Calculations on the (10-12) surface of alpha-MnAs (P63/mmc) with r2SCAN yield a surface formation energy of 0.8 J/m^2.

With r2SCAN, we obtain for Hf2Ta8CuC9N2 (R-3m) a volume per atom of 12 Å³ per atom.

With r2SCAN, we obtain for Al2 Sc1 Ta1 (I4/mmm) a spin polarization P of the electric current (P < 0 for minority spin) of 0.00 %, a smallest principal plasma frequency of 3.86 eV, a max. eigenvalue of the ωp tensor of 4.12 eV, a ρλ of 13.3 10⁻¹⁶ Ω m², a best-axis ρλ product of 13.0 10⁻¹⁶ Ω m² and a product of bulk resistivity and mean free path along the least favourable axis of 14.2 10⁻¹⁶ Ω m².

With r2SCAN, we obtain for Nb1 Ni5 Sb2 Zn2 (001) (I4/mmm) a surface formation energy of 0.6 J/m^2.

Calculations on Ca4 O9 V2 (P-1) with r²SCAN+U yield a volume per atom of 15 Å³ per atom.

With r²SCAN+D3, we obtain for OsI3 (P63/mcm) a bulk modulus of 17 GPa.

Calculations on Eu1 S2 U1 (R-3m) with r2SCAN yield a crystal density of 8.05 g/cm^3, an energy relative to competing phases of 55 meV atom⁻¹, a cohesive energy of 5.44 eV atom⁻¹ and a DOS at the Fermi level of 0.67 per eV per atom.

Calculations on Nd1 Pt1 Sb1 (210) (F-43m) with r2SCAN yield a surface formation energy of 1.2 J/m^2.

Calculations on Hf1 Se6 Th2 (P-31m) with r²SCAN+rVV10 yield a formation energy from the elements of -1.7 eV atom⁻¹.

With r²SCAN, for its lowest face, we obtain for CsLa5Ni12Ge12 (P2/c) a surface formation energy per unit area of 0.39 J/m^2 and an electron work function of 0.92 eV.

With r²SCAN+rVV10, we obtain for CdGa2Se4 (R3) a formation energy from the elements of -0.7 eV atom⁻¹.

With the study of doping limits (r²SCAN+rVV10, against HSE06's band edges), we obtain for In2Te5 (I4/m) a p-type doping limit relative to the valence band maximum of 0.30 eV and an n-type pinning energy below the CBM of 0.28 eV.

Calculations on Hf2TiS6 (P-3m1) with r²SCAN+D4 yield a shear elastic modulus of 25 GPa and a tensile modulus of 61 GPa.

Calculations on O3 U1 (Pm-3m) with DD-r²SCANH with spin-orbit coupling yield a calculated Eg of 2.6 eV. As measured, it has a band gap of 2.17 eV (experimental value quoted from Idriss).

With r²SCAN+rVV10, we obtain for Ba1 Hg1 Se2 (Cmc21) a volume per atom of 30 Å³ per atom. In experiments on Ba1 Hg1 Se2 (Pmc21), the volume is 30.76 Å³/atom (153 K, diffraction).

Calculations on Ca5 Sn2 (Cccm) with r2SCAN yield a crystal density of 3.20 g/cm^3, an energy relative to competing phases of 50 meV atom⁻¹ and a cohesive energy of 3.02 eV atom⁻¹.

With r2SCAN, we obtain for O7 Ti1 V2 (Pa-3) a volume per atom of 16 Å³ per atom.

Calculations on TiTa11WSi3B14 (Pmmn) with r2SCAN yield a volume per atom of 11 Å³ per atom.

With PBEsol, we obtain for Ge2 La3 (11-26) (R-3) a surface formation energy of 0.9 J/m^2.

With r2SCAN, we obtain for ScH2Cl (P-3m1) a volume per atom of 12 Å³ per atom.

Calculations on Ba1 N1 O5 Sc1 Sr1 W1 (001) (Imm2) with r2SCAN (remark: may be polar) yield a surface formation energy of 1.2 J/m^2.

Calculations on the (012) surface of TiNb3WOsB4 (Pm) with r2SCAN yield a surface formation energy of 3.0 J/m^2.

With r²SCAN+rVV10, we obtain for Hf2 S1 (20-21) (P63/mmc) a work function of 4.2 eV.

With r2SCAN, we obtain for rhombohedral BaBiO3 (R-3) a net magnetic moment μ of 0.0 μB per atom.